Computed values

## NbW2S3Te3 [Cm], sheet, 2 layers
HSE results
remark: doubtful
electron work function: 5.06 eV

## chalcopyrite ZnSnAs2 [I-42d], Fe substituting for Sn, 1 in 10
r²SCAN results
cell length a: 5.834 Å
length of lattice vector c: 11.69 Å
average of the 4 shortest interatomic distances from the doping site: 2.422 Å
change in average atomic volume: -1.555 %

## IrNiO$_{4}$ [P2/c, #13], (001) slab, 10.0 Å film
DFT-LDA results
remark: doubtful: it includes the strain energy of another functional's geometry
E$_{surf}$: 1.86 J m-2

## Ti$_{2}$NbTa$_{2}$C$_{5}$ [R$\bar{3}$m, #166], neutral vacant Ta site, 40-atom cell
HISS results
electronic DOS in a window of about ±0.4 eV centered on the Fermi energy: 0.185 states/eV per atom

## Cs2MoOBr5 [I4mm]
HSE results
calculated energy band gap: 2.49 eV

## MgZr$_{2}$In [P4/mmm, #123]
MS0 results
electronic DOS in a window of about ±0.4 eV centered on the Fermi energy: 0.786 states/eV per atom

## Hf$_{2}$MoFe$_{3}$ [R$\bar{3}$m, #166], Re substituting for Mo, 1 in 4
GGA-PBEsol results
remark: not the ground state
cell length a: 5.030 Å
length of lattice vector c: 11.68 Å
average of the 6 shortest interatomic distances from the doping site: 2.429 Å
change in average atomic volume: -0.278 %

## stannite-type copper cadmium tin sulphide, Pb substituting for Sn, 1 in 4
HSE results
remark: doubtful
calculated widest band gap in the vicinity of the Fermi level: 0.580 eV
measured: undoped Cu2CdSnS4 (stannite, I-42m): band gap = 1.29 eV (direct)

## Fr$_{3}$LuF$_{6}$ [I4/m, #87], neutral vacant Fr site (6-fold site), 30-atom cell
HSE results
calculated widest band gap in the vicinity of the Fermi level: 7.258 eV
calculated energy gap between occupied and unoccupied states: 0.074 eV
net μ$_{spin}$ per cell: 1 Bohr magnetons
largest atomic spin magnetic moment: 0.101 Bohr magnetons

## Zr4PtCu [P4/mmm]
DFT-LDA results
electronic DOS in a window of about ±0.4 eV centered on the Fermi energy: 0.744 states/eV per atom

## TaPt2 [Pnma], (001) surface, 17.0 Å film
SevenNet-0 (machine-learned potential) results
E$_{surf}$: 1.52 J m-2

## Fe$_{2}$Te [P$\bar{3}$m1, #164]
r2SCAN+rVV10 results
remark: doubtful
Voigt–Reuss–Hill shear modulus: 22.96 GPa
isotropic Young's modulus in the Voigt–Reuss–Hill (VRH) scheme: 58.05 GPa
c$_{11}$: 125.6 GPa
c$_{12}$: 47.53 GPa
c$_{13}$: 10.38 GPa
c$_{33}$: 44.61 GPa

## SrTeF6 [C2/m], (010) surface, 9.5 Å film
DFT-LDA results
remark: doubtful: it includes the strain energy of another functional's geometry
E$_{surf}$: 0.66 J m-2

## L12 TiAl3 [Pm-3m], Ga substituting for Al, 1 in 48
GGA-PBEsol results
electronic DOS in a window of about ±0.4 eV centered on the Fermi energy: 0.539 states/eV per atom

## CdCl2-type cobaltous chloride, nanosheet, 2 layers
r2SCAN+rVV10 results
magnetization M: 1.00 μ_B/atom

## V$_{2}$GaC [P6$_{3}$/mmc, #194], Ni substituting for Ga, 1 in 8
r²SCAN results
electronic DOS in a window of about ±0.4 eV centered on the Fermi energy: 0.577 states/eV per atom

## In$_{3}$GaN$_{2}$As$_{2}$ [Amm2, #38], neutral vacant As site, 32-atom cell, from the pure elements
r²SCAN results
defect formation energy: 0.72 eV

## Co$_{3}$Ga$_{3}$Ge [R$\bar{3}$m, #166], neutral Ge on the Co site, 28-atom cell
HSE results
electronic DOS in a window of about ±0.4 eV centered on the Fermi energy: 0.227 states/eV per atom
DOS spin polarization near E$_{F}$: 5.54 %
net μ$_{spin}$ per cell: 9.91 Bohr magnetons
largest atomic spin magnetic moment: 1.306 Bohr magnetons

## AlB2-type vanadium diboride [P6/mmm, #191], Ni substituting for vanadium, 1 in 8
GGA-PBEsol results
substitution energy: 3.04 eV

## Sc5RhIn4 [P4/mmm]
PET-OMat-S (machine-learned potential) results
minimum optical phonon frequency ω$_{min}$ at the Γ point (imaginary modes negative): 47.40 cm⁻¹

## Ni$_{3}$P (trinickel phosphide) [Cmcm, #63], (001) slab, 6.6 Å film
r²SCAN results
calculated energy band gap: 0.00 eV
measured: bulk Ni3P (I-4): band gap = 0 eV (a metal, no gap)

## CuInSiO4 [Imma], Ga substituting for Si, 1 in 6
HSE results
calculated energy gap between occupied and unoccupied states: 0.411 eV
net μ$_{spin}$ per cell: 1 Bohr magnetons
largest atomic spin magnetic moment: 0.420 Bohr magnetons

## Ti$_{2}$Rh$_{9}$Zn [P4/mmm, #123], neutral Rh on the Ti site, 48-atom cell
HSE results
electronic DOS in a window of about ±0.4 eV centered on the Fermi energy: 0.589 states/eV per atom

## ZnGeN$_{2}$ (zinc germanium dinitride) [I$\bar{4}$2d, #122]
HSE results
volume per atom: 11.4 Å³ per atom
measured: ZnGeN2 (Pna21): volume = 11.40 Å³/atom (diffraction)

## TbB$_{6}$ (terbium hexaboride) [Pm$\bar{3}$m, #221], (111) slab, 7.1 Å film
PBEsol+SOC results
magnetization M: 0.84 μ_B/atom

## rock-salt TiC [Fm-3m], Co substituting for Ti, 1 in 16
HSE results
substitution energy: 4.82 eV

## anatase titanium(IV) oxide [I4$_{1}$/amd, #141], H substituting for O, 12.5% H
PBEsol+U results
net μ$_{spin}$ per cell: 0.962 Bohr magnetons
largest atomic spin magnetic moment: 0.425 Bohr magnetons

## Ba$_{2}$Ag$_{3}$Se$_{2}$S$_{2}$ [I4/mmm, #139], (100) slab, 7.1 Å film
r²SCAN results
remark: doubtful
electronic DOS in a window of about ±0.2 eV centered on the Fermi energy: 0.266 states/eV per atom

## wurtzite gallium monophosphide [P6$_{3}$mc, #186], (11$\bar{2}$0) slab, 3.8 Å film
r²SCAN results
E$_{vac}$ − E$_{CBM}$: 3.77 eV
measured: GaP (cubic, F-43m): electron affinity = 4 eV

## BaCaAg$_{2}$TeSF$_{2}$ [Imm2, #44]
HSE results
remark: doubtful: the cell and its end members may not have kept one structure
enthalpy of mixing ΔH$_{mix}$ from the P4mm end members BaCaAg$_{2}$Te$_{2}$F$_{2}$ and BaCaAg$_{2}$S$_{2}$F$_{2}$: 23.53 meV atom⁻¹

## hexagonal graphite (carbon), Zn at a substitutional site (site 1 of 2), 1 in 48
MS0 results
remark: doubtful
net μ$_{spin}$ per cell: 0.223 Bohr magnetons
largest atomic spin magnetic moment: 0.032 Bohr magnetons

## La$_{6}$ZrO$_{12}$ [R$\bar{3}$, #148], neutral vacant O site (next to 4 La), 38-atom cell
r²SCAN results
electronic DOS in a window of about ±0.4 eV centered on the Fermi energy: 0.883 states/eV per atom